| Crystal | Space group | Method | Result | experiment |
|---|---|---|---|---|
| RbNa2YI6 (rubidium sodium yttrium iodide) | C2 | hybrid DFT (HSE06) | computed least direct gap 4.34 eV; computed band gap with spin-orbit coupling 3.91 eV | - |
| Gd3InO6 (gadolinium indium oxide) | Ia-3 | hybrid DFT (HSE06) | computed least direct gap 3.71 eV; computed band gap with spin-orbit coupling 3.62 eV | - |
| orthorhombic lanthanum yttriate | - | hybrid DFT (HSE06) | computed least direct gap 6.33 eV | - |
| Y3InO6 | R-3 | HSEsol | computed least direct gap 5.41 eV; density 5.64 g/cm³; energy above competing phases 8 meV/atom | Y1.5In0.5O3 (alloy, Ia-3): band gap = 4.7 eV (film, UV-vis transmission) |
| AcTaO4 (actinium tantalum oxide) | Cmc2_1 | hybrid DFT (HSE06) | computed least direct gap 4.78 eV | - |
| MgTeO4 | P2/c | hybrid DFT (HSE06) | computed least direct gap 3.76 eV | - |
| PbSn3O8 (lead tin oxide) | P3_221 | hybrid DFT (HSE06) | computed least direct gap 3.03 eV; density 5.20 g/cm³; energy above competing phases 342 meV/atom | - |
| Ca2PF | I4_1/amd | hybrid DFT (HSE06) | computed least direct gap 1.91 eV | - |
| RaMgF4 (radium magnesium fluoride) | Cmcm | hybrid DFT (HSE06) | computed least direct gap 8.96 eV | - |
| barium metaantimonate | P-31m | PBE0 | computed least direct gap 5.76 eV; computed band gap with spin-orbit coupling 5.68 eV; density 5.58 g/cm³; energy above competing phases -179 meV/atom | - |
| Sr2BeO3 | C2/c | hybrid DFT (HSE06) | computed least direct gap 5.26 eV; computed band gap with spin-orbit coupling 5.20 eV | - |
| CuSbS3 | R-3 | HSE06+D3 | computed least direct gap 1.10 eV; density 4.79 g/cm³; energy above competing phases 43 meV/atom | - |
| Tl2Cu2ZrTe4 (thallium copper zirconium telluride) | C2/m | r2SCANh | computed least direct gap 0.38 eV; density 7.45 g/cm³; energy above competing phases 1 meV/atom | - |
| SrThV2O8 (strontium thorium vanadium oxide) | I-4m2 | hybrid DFT (HSE06) | computed least direct gap 4.67 eV; density 5.15 g/cm³; energy above competing phases -44 meV/atom | - |
| AgCdAlTe3 (silver cadmium aluminum telluride) | I-42d | hybrid DFT (HSE06) | computed least direct gap 1.79 eV | - |
| Rh3Ge5 (rhodium germanide) | P2_1/c | hybrid DFT (HSE06) | computed least direct gap 0.42 eV | - |
| BaGeTeO6 | P-6c2 | hybrid DFT (HSE06) | computed least direct gap 5.26 eV; computed band gap with spin-orbit coupling 4.95 eV | - |
| SrCaYRuO6 | P21 | hybrid DFT (HSE06) | computed least direct gap 2.65 eV | - |
| Lu4As2O9 | P1 | r2SCANh | computed least direct gap 4.06 eV; computed band gap with spin-orbit coupling 3.76 eV; density 6.92 g/cm³; energy above competing phases 189 meV/atom | - |
| Cu2InAlS4 (copper indium aluminum sulfide) | I-4 | hybrid DFT (HSE06) | computed least direct gap 2.11 eV | - |
| tetragonal plumbous oxide | - | hybrid DFT (HSE06) | computed least direct gap 3.23 eV | smallest direct gap = 2.84 eV (300 K, optical absorption) |
| wurtzite ZnSe | P63mc | hybrid DFT (HSE06) | computed least direct gap 2.52 eV | band gap = 2.8 eV (wurtzite) |
| inverse spinel diiron nickel tetraoxide | Imma | r2SCAN+U | computed least direct gap 2.35 eV | - |
| Bi3AsTe3S3 | R3m | hybrid DFT (HSE06) | computed least direct gap 0.40 eV | - |